DFT results

[PBEsol+D3] rhombohedral Ba₃AsPO₈ (R3m, #160), +1.5% uniaxial strain along [0001]: average electron effective mass = 0.49 m_0
[DFT-PBEsol] ordered In₀.₅Ga₀.₅Se, 2D form, -0.75% biaxial strain in its plane: average electron effective mass = 0.16 m_0
[MACE-MPA-0 (machine-learned potential)] orthorhombic CuAl₃ intermetallic (Cmmm, #65): E_form = -0.04 eV/atom
[DFT-PBE] tetragonal bismuth chromium cobalt oxide Bi₂CrCoO₆ (P4mm, #99) (remark: doubtful: it includes the strain energy of another functional's geometry): E_form = -1.21 eV/atom
[SevenNet-l3i5 (machine-learned potential)] CuZnO2 (P3m1): G_VRH = 14.92 GPa, Young's modulus (Voigt–Reuss–Hill average) = 42.82 GPa, relative energy vs. the R3m polymorph = -4.40 meV atom⁻¹, ν_H = 0.435, longitudinal wave velocity of the polycrystalline aggregate = 4.836 km/s, polycrystalline shear wave velocity = 1.642 km/s
[PBE+D3(BJ)] trigonal elemental selenium (Se) (P3₁21, #152): average volume per atom = 24.5 A^3/atom [experimental value: volume 26.10 Å³/atom (diffraction)]
[DFT-PBEsol] tetragonal barium aluminum hafnium oxide BaAl₂HfO₆ (P4/mmm, #123): average electron effective mass = 0.53 m_0
[DFT-PBEsol] orthorhombic potassium scandium titanium oxide KScTi₂O₆ (Pmm2, #25), at 15 GPa: a-axis length = 3.255 Å, cell length b = 7.346 Å, unit cell dimension c = 4.631 Å, calculated density = 4.135 g/cc, average nearest-neighbor distance ⟨d_NN⟩ = 1.913 Å, shortest K nearest-neighbour distance = 2.424 Å
[DFT (LDA)] CuPt-ordered Ga2PAs (R3m), +2.4% uniaxial strain along [0001]: computed band gap E_g = 0.35 eV [experimental value: unstrained GaP0.5As0.5 (alloy, F-43m): band gap 2.05 eV]
[DFT-PBEsol] tetragonal barium gallium tantalum oxide Ba₂GaTaO₆ (P4/mmm, #123), -1.2% biaxial strain in the (100) plane: average volume per atom = 12.9 A^3/atom
[DFT-PBE] orthorhombic ZrBaGe₂O₇ (Imma, #74): average volume per atom = 12.3 A^3/atom
[DFT-PBE] SrPtZn (Ima2), -1.6% biaxial strain in the (001) plane: near-Fermi-level density of states (DOS, window half-width ≈ 0.2 eV) = 0.446 states/eV per atom, strain-induced change in total energy = 4.561 meV atom⁻¹, average in-plane stress (tensile positive) = -1.851 GPa